Calculated properties

compound	space group	system	theory	remark	result	experiment
wurtzite indium monophosphide(10-10) surface	-	14.4 Å thick film	HSE06@PBE	-	ionization potential 5.52 eV	InP (F-43m): ionisation energy = 5.85 eV
strontium nitride fluoride (Sr2NF)	R-3m, No. 166	(11-20) facet, 5.7 Å thick film	SevenNet-l3i5+D3(BJ) (machine-learned potential)	-	specific surface energy 1.22 J/m2	-
SnBiSbTe4	R3m, No. 160	-	DFT (LDA)	-	C44 37.45 GPa	-
lanthanum copper oxysulfide (LaCuOS)	P4/nmm, No. 129	neutral interstitial H atom, +1% biaxial (001) strain, 32-atom supercell, elemental reference states	DFT-PBE	doubtful: it includes the strain energy of another functional's geometry	ΔEf 2.37 eV	-
NiCu5	P2/m, No. 10	-	DFT-PBE	-	average volume per atom 11.8 Å^3/atom	-
ordered PtS0.4Se1.6	P1, No. 1	neutral vacant S site (site 1 of 2), calculated in a cell of 30 atoms	rev-vdW-DF2	-	mean density of states in a window of roughly ±0.4 eV centred on EF 0.283 states/eV per atom	-
NiAs-type magnesium telluride(10-10) surface	P6_3/mmc, No. 194	11.0 Å thick film	HSEsol	-	conduction band minimum below the vacuum level 4.13 eV	-
Ir2SbAsS2	P2_1, No. 4	Te dopant on a Sb site, 1 out of 4	DFT-PBEsol	-	substitutional energy 0.98 eV	-
bcc indium metal(111) surface	-	9.7 Å thick film	DFT-PBEsol	doubtful: the k-mesh, or the interpolation on it, may be too coarse	average nearest-neighbour interatomic distance 3.085 Å; z_max − z_min of the slab's atomic positions 7.586 Å; min. internuclear distance 3.074 Å	-
tellurium(IV) oxide (TeO2)	P4_32_12, No. 96	-	DFT-PBEsol	-	calculated width of the largest electronic gap close to EF 2.837 eV; calculated highest occupied to lowest unoccupied eigenvalue gap 2.837 eV	optical gap = 3.69 eV (from a Tauc plot for an indirect gap, at room temperature, by diffuse reflectance, on a powder)
Ta6AlSiC4	P-6m2, No. 187	Ge dopant on a Si site, 1 out of 4	DFT-PBE	-	lattice parameter along the a axis 3.123 Å; c lattice constant 18.78 Å; average distance from the dopant site to its 6 nearest neighbors 2.729 Å; lattice volume change on a per-atom basis 0.271 %	-
ordered Ge0.25Si0.75	P3m1, No. 156	-	DFT-r2SCAN	-	C44 52.09 GPa; Poisson's ratio νH in the Hill approximation 0.208; polycrystalline P-wave velocity 7.534 km/s; polycrystalline transverse sound velocity 4.573 km/s; Debye temperature from elastic wave velocities 547.8 K	-
HfZr5N6	C2/m	C substituting for N (next to 6 Zr), 16.7% C	DFT-r2SCAN	-	mean density of states in a window of roughly ±0.4 eV centred on EF 0.289 states/eV per atom	-
FeAs2	-	(100) film, about 10 Å thick	DFT-PBEsol	-	work function φ 4.73 eV	-
BaSrZrSnO6	I-4, No. 82	-	rigid-ion Morse (force field)	doubtful	Debye temperature from elastic wave velocities 531.5 K	-
wurtzite AlP	P63mc	(10-10) surface, 10.0 Å film	PBEsol+D3	-	ionization potential 5.68 eV	-
TiCoCuAl(110) surface	P4mm, No. 99	4.0 Å thick film	RPBE	-	work function φ 3.80 eV	-
ordered TiCoSb0.25As0.75	P-43m, No. 215	Sc dopant on a Ti site (site 1 of 2), 1 out of 8	DFT-PBE	-	calculated width of the largest electronic gap close to EF 1.108 eV; calculated highest occupied to lowest unoccupied eigenvalue gap 0.000 eV	-
LaY2NbO7	Cmcm, No. 63	-	SevenNet-0 (machine-learned potential)	-	shear modulus (VRH average) 69.95 GPa; VRH Young's modulus 177.2 GPa; highest zone-center phonon frequency of the computed cell 796.1 cm-1	-
BaAl2	Fd-3m, No. 227	-	DFT-r2SCAN	-	mean density of states in a window of roughly ±0.4 eV centred on EF 0.464 states/eV per atom	-
indium(II) sulfide (InS)	P6_3/mmc, No. 194	2D slab, number of layers: 4	PBE0@PBE	-	calculated bandgap energy 2.42 eV	bulk InS (Pnnm): band gap = 1.9 eV (single crystal, 300 K, optical measurements)
SiGe	Pmma	(001) surface, 11.0 Å film, hydrogen-capped	HSE06@PBE	-	calculated bandgap energy 1.73 eV	Si0.5Ge0.5 (alloy, amorphous): optical gap = 1.45 eV (film, hydrogenated a-Si,Ge:H, about 50 at.% Ge, glow discharge, Tauc plot)
Sc5AlN6	P31m	-	DFT-HSE06	-	calculated lowest direct bandgap 1.720 eV	-
Ti4H5	P-42m, No. 111	neutral vacant Ti site, calculated in a cell of 36 atoms	revTPSS	-	mean density of states in a window of roughly ±0.4 eV centred on EF 0.518 states/eV per atom	-
LaPdGa3	I-4m2, No. 119	-	DFT-PBE	-	mean density of states in a window of roughly ±0.2 eV centred on EF 0.389 states/eV per atom	-
Nb5Se4	I4/m	neutral Nb vacancy (12-fold site), 27-atom cell, Se-rich	DFT-PBEsol	-	ΔEf 0.54 eV	-
Y2InCu	P4/mmm, No. 123	neutral Cu on the In site, calculated in a cell of 32 atoms	DFT-r2SCAN	-	mean density of states in a window of roughly ±0.4 eV centred on EF 0.724 states/eV per atom	-
Ru2HgSi	P4/mmm	-	DFT-PBEsol	-	lattice parameter along the a axis 2.917 Å; c lattice constant 6.780 Å	-
Ti2HfCN2	Imm2, No. 44	Pb dopant on a Ti site (site 2 of 2), 1 out of 10	revPBE	-	mean density of states in a window of roughly ±0.4 eV centred on EF 0.353 states/eV per atom	-
Cd2HgZn3Se3Te3	P31m, No. 157	-	DFT-PBEsol	-	average volume per atom 28.1 Å^3/atom	-
ordered W0.5Mo0.5Ge0.5Si1.5	Amm2, No. 38	-	DFT-PBE	-	lattice parameter along the a axis 4.606 Å; unit-cell edge length b 4.602 Å; c lattice constant 7.973 Å; ρ 8.582 g/cm3; average nearest-neighbour interatomic distance 2.624 Å; min. internuclear distance 2.599 Å	-
Na2MnCl4	Pbam, No. 55	-	DFT-PBE	-	average volume per atom 23.2 Å^3/atom	volume = 22.66 Å³/atom (diffraction)